DFT results

Within PET-OMat-S (machine-learned potential), ScPtAg₂ in P4/mmm (under an applied pressure of 10 GPa) is found to have a lowest optical phonon at the zone centre (negative if imaginary) of 88.77 cm⁻¹.
Within GGA-PBEsol, Sc₃PdGa₂ in P4/mmm is found to have a lowest optical phonon at the zone centre (negative if imaginary) of 90.10 cm⁻¹.
Mg2Zn6S5Se3 in P3m1 was studied in r²SCAN, where its lowest optical phonon at the zone centre (negative if imaginary) equals 26.07 cm⁻¹, its mean lattice thermal conductivity at 300 K equals 11.41 W/(m K), its lattice thermal conductivity across the c axis at 300 K equals 13.28 W/(m K), its lattice thermal conductivity along the c axis at 300 K equals 7.652 W/(m K) and its mean lattice thermal conductivity at 300 K with a single isotope of each element equals 11.96 W/(m K).
Within r²SCAN, GaNbO4 in C2/m (-1.5% biaxial strain in the (001) plane) is found to have a lowest optical phonon at the zone centre (negative if imaginary) of 117.3 cm⁻¹, a mean electronic relative permittivity of 4.187 and a long-wavelength refractive index (mean over directions) of 2.046.
perovskite KZnF3 in Pm-3m was studied in GGA-PBEsol, where its lowest optical phonon at the zone centre (negative if imaginary) equals 118.5 cm⁻¹.
Within GGA-PBEsol, K₂TlTaSe₄ in I4̄2m ((001) in-plane biaxial strain of -1.2%) is found to have a lowest optical phonon at the zone centre (negative if imaginary) of 40.30 cm⁻¹, a mean electronic relative permittivity of 5.808, a long-wavelength refractive index (mean over directions) of 2.410 and a birefringence (extraordinary less ordinary index) of 0.425.
NiPtAl₂ in P4/mmm was studied in r²SCAN, where its lowest optical phonon at the zone centre (negative if imaginary) equals 108.4 cm⁻¹.
quaternary Heusler MnCoNiSn was studied in GGA-PBEsol, where its lowest optical phonon at the zone centre (negative if imaginary) equals 179.8 cm⁻¹.
In₂Ga₂As₃Sb in P3m1 was studied in PET-OMat-S (machine-learned potential), where its lowest optical phonon at the zone centre (negative if imaginary) equals 31.45 cm⁻¹.
Sr₄Se₂BrCl₃ in Cm was studied in r²SCAN, where its lowest optical phonon at the zone centre (negative if imaginary) equals 60.94 cm⁻¹, its mean electronic relative permittivity equals 3.382 and its long-wavelength refractive index (mean over directions) equals 1.839.
ScC₃O₆H₃ in R3m (cell parameters taken from YC₃O₆H₃) was studied in r²SCAN, where its lowest optical phonon at the zone centre (negative if imaginary) equals 138.2 cm⁻¹, its mean electronic relative permittivity equals 3.219, its long-wavelength refractive index (mean over directions) equals 1.794 and its birefringence (extraordinary less ordinary index) equals -0.114.
ordered Ta₀.₂₅Nb₀.₇₅ in P2/m was studied in PET-MAD-S 1.6 (machine-learned potential), where its lowest optical phonon at the zone centre (negative if imaginary) equals 84.47 cm⁻¹.
CoNiPd in Imm2 was studied in EAM (force field), where its lowest optical phonon at the zone centre (negative if imaginary) equals 139.8 cm⁻¹.
Within GGA-PBEsol, Zn2Mg2SeTe3 in R3m (+1% uniaxial strain along [11-20]) is found to have a lowest optical phonon at the zone centre (negative if imaginary) of 28.32 cm⁻¹.
Within r2SCAN+D3(BJ), HgO in P3221 is found to have a lowest optical phonon at the zone centre (negative if imaginary) of 39.66 cm⁻¹.
Rb2GeF2Cl4 in I4/mmm (on the lattice of Cs2GeF2Cl4) was studied in GGA-PBEsol, where its lowest optical phonon at the zone centre (negative if imaginary) equals -33.32 cm⁻¹, its mean electronic relative permittivity equals 2.423, its long-wavelength refractive index (mean over directions) equals 1.557 and its birefringence (extraordinary less ordinary index) equals -0.090.
Within SevenNet-0 (machine-learned potential), CuAu₂Zn₃ in P4/mmm is found to have a lowest optical phonon at the zone centre (negative if imaginary) of 34.94 cm⁻¹.
NbCdBr₄ in C2/m (cell parameters taken from NbCdI₄) was studied in r2SCAN+D3(BJ), where its lowest optical phonon at the zone centre (negative if imaginary) equals 42.04 cm⁻¹.
Within r2SCAN+D3(BJ), GeAsSe in Pnna (+2.25% [010] uniaxial strain) is found to have a lowest optical phonon at the zone centre (negative if imaginary) of 22.70 cm⁻¹.
Cd₅OSe₄ in I4̄m2 was studied in GGA-PBEsol, where its lowest optical phonon at the zone centre (negative if imaginary) equals 28.72 cm⁻¹, its mean lattice thermal conductivity at 300 K equals 2.514 W/(m K), its lattice thermal conductivity across the c axis at 300 K equals 2.932 W/(m K) and its mean lattice thermal conductivity at 300 K with a single isotope of each element equals 2.541 W/(m K).
HfCuSn in P6₃mc (-2% [11̄00] uniaxial strain) was studied in r²SCAN, where its lowest optical phonon at the zone centre (negative if imaginary) equals 93.85 cm⁻¹.
Within r²SCAN, calcite-type zinc(II) carbonate ((112̄0) in-plane biaxial strain of -1%) is found to have a lowest optical phonon at the zone centre (negative if imaginary) of 152.1 cm⁻¹, a mean lattice thermal conductivity at 300 K of 5.895 W/(m K), a lattice thermal conductivity across the c axis at 300 K of 5.800 W/(m K), a lattice thermal conductivity along the c axis at 300 K of 6.085 W/(m K) and a mean lattice thermal conductivity at 300 K with a single isotope of each element of 5.990 W/(m K). When ZnCO3 (R-3c) is measured, the thermal conductivity is 3.31 W/(m K) (polycrystal, 99% dense, 308 K, measured on a machined disk). When unstrained ZnCO3 (smithsonite, R-3c) is measured, the thermal conductivity is 2.56 W/(m K) (298 K).
Within SevenNet-0 (machine-learned potential), Ir₅Ni in P4/mmm ((110) in-plane biaxial strain of -2%) is found to have a lowest optical phonon at the zone centre (negative if imaginary) of 44.24 cm⁻¹.
Within HSE, ordered Ge₀.₂₅Si₀.₇₅ in P2/m ((010) in-plane biaxial strain of -1.5%, no out-of-plane cell relaxation) is found to have a lowest optical phonon at the zone centre (negative if imaginary) of 78.82 cm⁻¹.
Within HSE, SrTiP₂O₈ in P3̄ is found to have a lowest optical phonon at the zone centre (negative if imaginary) of 38.70 cm⁻¹.
Within HSE, ordered ScP₀.₂₅Sb₀.₇₅ in Cmmm is found to have a lowest optical phonon at the zone centre (negative if imaginary) of 79.70 cm⁻¹.
Within GGA-PBEsol, KAu₂P₂ in I4/mmm is found to have a lowest optical phonon at the zone centre (negative if imaginary) of 35.14 cm⁻¹.
Within GGA-PBEsol, InAl₃P₂Sb₂ in Cmm2 is found to have a lowest optical phonon at the zone centre (negative if imaginary) of 58.41 cm⁻¹, a mean lattice thermal conductivity at 300 K of 16.31 W/(m K) and a mean lattice thermal conductivity at 300 K with a single isotope of each element of 16.47 W/(m K).
Within GGA-PBEsol, Cd₂OTe in Pnma is found to have a lowest optical phonon at the zone centre (negative if imaginary) of 12.84 cm⁻¹.
Pb4MgSe5 in R-3m was studied in PET-OMAD-S (machine-learned potential), where its lowest optical phonon at the zone centre (negative if imaginary) equals 32.10 cm⁻¹.
Within EAM (force field), CoMo₃ in Immm (+1% [001] uniaxial strain) is found to have a lowest optical phonon at the zone centre (negative if imaginary) of 135.3 cm⁻¹.
Within LDA, CdZn₂SeTe₂ in P2 (+1.2% [010] uniaxial strain) is found to have a lowest optical phonon at the zone centre (negative if imaginary) of 18.79 cm⁻¹.